Q: What does r2SCAN+rVV10 give for GaTlLiSbO₆ (R3)?
A: The density is 7.60 g/cm³, the energy above competing phases is 72 meV/atom and the cohesive energy is 4.33 eV/atom.

Q: What does r2SCAN+U give for the lutetium bismuth titanium oxide Lu₃BiTi₄O₁₄ (R3̄m)?
A: The density is 7.43 g/cm³ and the energy above competing phases is 25 meV/atom.

Q: What does DFT (PBEsol) give for a (102̄) slab of lithium copper sulfide Li₂Cu₅S₅ (C2)?
A: The surface energy is 0.5 J/m².

Q: What does rev-vdW-DF2 give for Cs2NaSbCl6 double perovskite (Fm-3m)?
A: The formation energy is -1.7 eV per atom.

Q: What does r2SCAN+rVV10 give for Mg₃ZnO₈NH₃ (P2₁)?
A: The net magnetic moment is 0.0 μB per atom.

Q: What does r2SCAN+rVV10 give for RuPS (P2₁/c)?
A: The bulk modulus is 179 GPa.

Q: What does DFT (r2SCAN) give for CuBO₂ (I4̄m2)?
A: The density is 5.21 g/cm³, the energy above competing phases is 178 meV/atom and the cohesive energy is 5.59 eV/atom.

Task: estimate the r2SCAN+rVV10 result for the (201) surface of Ga3OCl5 (P-1) (remark: perhaps lowered by a distortion).
Answer: surface energy 0.1 J/m²

Task: estimate the r2SCAN+rVV10 result for the thallium tin sulfide Tl₂Sn₂S₃ (C2/c).
Answer: bulk modulus 24 GPa

Q: What does DFT (r2SCAN) give for MgHf4TiCo5Sb5Te (P3m1)?
A: The formation energy is -0.6 eV per atom.

Task: estimate the DFT (r2SCAN) result for ordered Hf₀.₅Zr₀.₅Cl₄ (C2).
Answer: bulk modulus 18 GPa

Q: What does DFT (r2SCAN) give for the magnesium cobalt germanide MgCoGe (P4/nmm)?
A: The phonon-limited resistivity at 300 K along the best direction in r2SCAN is 15.64 μΩ cm, the ratio of the highest to the lowest resistivity by direction in r2SCAN is 1.15, the phonon-limited resistivity at 77 K by Ziman's formula in r2SCAN is 2.57 μΩ cm, the rise of the phonon-limited resistivity with temperature at 300 K in r2SCAN is 0.366 % per K, the Drude lifetime of the electrons at 300 K in r2SCAN is 13.8 fs and the plasma energy in r2SCAN is 4.55 eV.

Task: estimate the DFT (r2SCAN) result for ordered AuGa₀.₅Al₀.₅O₂ (P3̄m1).
Answer: density 9.93 g/cm³, energy above competing phases 13 meV/atom and cohesive energy 4.75 eV/atom

Q: What does r2SCAN+rVV10 give for TlSb₃S₅ (P2₁/c)?
A: The static dielectric constant is 42.

Q: What does DFT (r2SCAN) give for the zinc gallium oxide ZnGa₂O₄ (P4₁22)?
A: The lattice thermal conductivity along a at 300 K by the Boltzmann equation in r2SCAN is 18.00 W/(m K), the lattice thermal conductivity along b at 300 K by the Boltzmann equation in r2SCAN is 18.00 W/(m K), the lattice thermal conductivity along c at 300 K by the Boltzmann equation in r2SCAN is 19.44 W/(m K), the free path beyond which half of the heat is carried at 300 K by the Boltzmann equation in r2SCAN is 259.9 nm, the mean lattice thermal conductivity with one isotope of each element at 300 K by the Boltzmann equation in r2SCAN is 18.71 W/(m K) and the share of the heat-carrying phonons' scattering that is by four-phonon collisions at 300 K by the Boltzmann equation in r2SCAN is 4.6 %.
When ZnGa2O4 (Fd-3m) is measured, the thermal conductivity is 19.46 W/(m K) (polycrystal, 295 K) and the thermal conductivity is 22.1 W/(m K) (single crystal, 295 K, laser flash diffusivity).

Task: estimate the DFT (PBEsol) result for Ti2Nb2W3Si4N13 (P3m1).
Answer: volume 11 Å³ per atom